DFT results

Q: What does DFT (PBEsol) give for Ir₃Cr (space group P6₃/mmc)?
A: The net spin moment is 0.11 μ_B/atom.

Task: estimate the r2SCAN meta-GGA result for Li₂GeSe₃ (space group Cm).
Answer: G_VRH 10.00 GPa, E_Hill 26.23 GPa, Poisson's ratio ν_H in the Hill approximation 0.311, v_L (polycrystal) 3.129 km/s and v_t (polycrystal) 1.639 km/s

Q: What does HSEsol give for ordered LiMg₀.₅Hg₀.₅N (space group R3m)?
A: The calculated E_g is 0.44 eV.

Q: What does HSE06 hybrid DFT give for ZnSrF₄ (space group Cmcm)?
A: The density is 4.331 g/cc, the average nearest-neighbour interatomic distance is 2.100 Å, the unit-cell edge length a is 4.114 Å, the unit-cell edge length b is 15.30 Å, the c is 5.580 Å and the avg. NN distance at the Zn site (6 neighbors) is 2.032 Å.

Task: estimate the vdW-DF result for Mo₃Se₂S₂ (space group C2/m).
Answer: calculated E_g 0.00 eV

Q: What does MS0 give for Ti5Mg2 (space group C2/m) (+0.75% uniaxial strain along [010])?
A: The calculated E_g is 0.00 eV.

Q: What does DFT-LDA give for Pt₇Sc (space group Fm-3m) (remark: doubtful)?
A: The electronic DOS in a window of about ±0.2 eV centered on the Fermi energy is 0.957 states/eV per atom.

Q: What does vdW-DF-cx give for VCa₃N₃ (space group Cmcm) (remark: doubtful: it includes the strain energy of another functional's geometry)?
A: The E_f is -1.46 eV atom⁻¹.

Q: What does vdW-DF3-opt2 give for PdLaP (space group P6₃/mmc)?
A: The compression modulus is 109 GPa.

Measurements on Au2USi2 (I4/mmm) find an ordered moment of 0.9 μB (for U, give or take 0.1, in an up-up-down pattern of equal moments, at 2 K, by neutron diffraction and magnetisation, on a single crystal).
Q: What does HISS give for Au₂USi₂ (space group I4/mmm)?
A: The electronic DOS in a window of about ±0.4 eV centered on the Fermi energy is 0.181 states/eV per atom and the highest spin magnetic moment among all atomic sites is 2.719 Bohr magnetons.

Q: What does DFT-LDA give for InHfMg₂ (space group P4/mmm)?
A: The electronic DOS in a window of about ±0.2 eV centered on the Fermi energy is 0.458 states/eV per atom and the mean magnitude of the group velocity on the Fermi surface is 4.976 10⁵ m/s.

Q: What does r2SCAN meta-GGA give for MnCdNa₂Cl₆ (space group R3) (remark: doubtful: it includes the strain energy of another functional's geometry)?
A: The E_f is -1.71 eV atom⁻¹.

Q: What does r2SCAN meta-GGA give for CaAg₂I₄ (space group C2/m)?
A: The E_f is -1.08 eV atom⁻¹.

Task: estimate the PET-OMAD-S (machine-learned potential) result for a freestanding sheet of molybdenum ditelluride (MoTe₂) (biaxially strained in plane by +1.6%).
Answer: E(ε) − E(0) 5.501 meV per atom and avg. in-plane σ_2D (tension > 0) 1.470 N/m

Q: What does SCAN give for Co₆ZrGe₄Si₂ (space group P-6m2) (+1% (0001) biaxial strain)?
A: The electronic DOS in a window of about ±0.4 eV centered on the Fermi energy is 0.527 states/eV per atom.

Task: estimate the MACE-MPA-0 (machine-learned potential) result for HgCo₂RhSc₄ (space group R-3m).
Answer: average volume per atom 17.3 A^3/atom